Computed values

HSE06+D3(BJ)-ATM gives HgMg3Zn2S4Se2 [Cm] a computed VBM–CBM gap of 2.3 eV.
LDA predicts that YGaPb [P-62m] (remark: doubtful) has an electronic density of states near the Fermi level (within about 0.2 eV) of 0.521 states/eV per atom.
r2SCAN predicts that Si substituting for N in In3NP2 [P3m1] (1 in 4) has a lattice parameter a of 4.021 Å, a lattice constant c of 9.912 Å, an average of the 4 shortest interatomic distances from the doping site of 2.577 Å and a lattice volume change on a per-atom basis of 4.275 %.
PBE gives FeCo8Se4S4 [I4/mmm, No. 139] an electronic density of states near the Fermi level (within about 0.4 eV) of 0.524 states/eV per atom.
PBEsol gives a (100)-oriented surface of MgGeO3 [C2/m, No. 12] (5.3 Å film) a surface energy σ of 0.9 J m-2.
PBE gives indium on the platinum site (next to 3 S, 1 Se and 2 Te) in Pt3TeS3Se2 [Cm, No. 8] (1 in 9) (remark: doubtful: it includes the strain energy of another functional's geometry) a substitution energy of 0.2 eV.
HSE06@PBE gives the (11-20) surface of wurtzite ZnS [P63mc] (9.5 Å film) an E_vac − E_VBM of 7.0 eV. Experiment gives ZnS (phase not stated) an ionisation energy of 7.5 eV (photothreshold).
EAM (force field) gives FePt2Ni [Pmmm, No. 47] a cell volume per atom of 13 Å³/atom.
PBEsol predicts that the neutral phosphorus vacancy (next to 3 P and 1 Ta) in TaP4 [C2/c, No. 15] (30-atom cell) has an electronic density of states near the Fermi level (within about 0.4 eV) of 0.402 states/eV per atom.
PBEsol gives CaLaIn2 [I4/mmm, No. 139] a formation energy from the elements of -0.5 eV atom⁻¹.
PBEsol predicts that sulfur on the nitrogen site (site 5 of 8) in GeSi2N4 [Pm, No. 6] (12.5% S) has a lattice parameter a of 7.766 Å, a lattice parameter b of 3.043 Å, a lattice constant c of 8.312 Å, an average of the 3 shortest interatomic distances from the doping site of 2.172 Å and a lattice volume change on a per-atom basis of 10.05 %.
SCAN gives ordered Ta0.5Nb0.5VO5 [Amm2, No. 38] (remark: doubtful) a harmonic mean of the directional hole effective masses of 1.745 m_e.
PBEsol predicts that a (001)-oriented surface of Ta2NbC3 [Immm, No. 71] (4.7 Å film) has a surface energy σ of 3.8 J m-2.
BLYP gives the (100) surface of GaBi [P4/nmm] (9.3 Å film) a computed VBM–CBM gap of 0.0 eV.
r2SCAN gives the (010) surface of InGaAl2N4 [Cm] (8.1 Å film) an electron affinity χ of 3.7 eV.
PBE+D3(BJ) predicts that a sheet of beta-GaSe [P63/mmc] (1 layer) has an E_vac − E_VBM of 5.9 eV. In the lab, GaSe (phase not stated) shows an ionisation energy of 5.4 eV.
revTPSS gives a (11-20)-oriented surface of Cd2PI [P3m1, No. 156] (6.5 Å film) (remark: doubtful: it includes the strain energy of another functional's geometry) a surface energy σ of 0.2 J m-2.
PBE gives aluminum on the germanium site in PdNiGeSi [Pmn2_1, No. 31] (1 in 8) an electronic density of states near the Fermi level (within about 0.4 eV) of 0.285 states/eV per atom.
PBEsol predicts that lanthanum on the barium site in cubic BaF2 [Fm-3m, No. 225] (1 in 8) (remark: doubtful) has a total spin moment ms of the cell of 0.111 μB and a maximum atom-resolved spin moment of 0.002 μB.
PBEsol gives the (100) surface of orthorhombic LaGaO3 [Pnma] (5.5 Å film) a computed VBM–CBM gap of 2.8 eV. In the lab, bulk LaGaO3 (Pnma) shows a band gap of 4.4 eV.
LDA predicts that spinel AgIn5S8 has an electronic density of states near the Fermi level (within about 0.4 eV) of 0.037 states/eV per atom.
PBE gives a (001)-oriented surface of fcc Zr (6.8 Å film) a mean distance to the closest neighbouring atom of 3.102 Å, a height difference between the highest and lowest nuclei in the film of 4.239 Å and a shortest interatomic distance of 3.102 Å.
HSE06 gives a (100)-oriented surface of ordered Zr0.5Hf0.5O2 [I-4m2, No. 119] (8.0 Å film) a computed VBM–CBM gap of 5.5 eV.
PBE predicts that gold on the zinc site in Mg2ZnO3 [P-3m1, No. 164] (1 in 4) has a total spin moment ms of the cell of 1 μB and a maximum atom-resolved spin moment of 0.504 μB.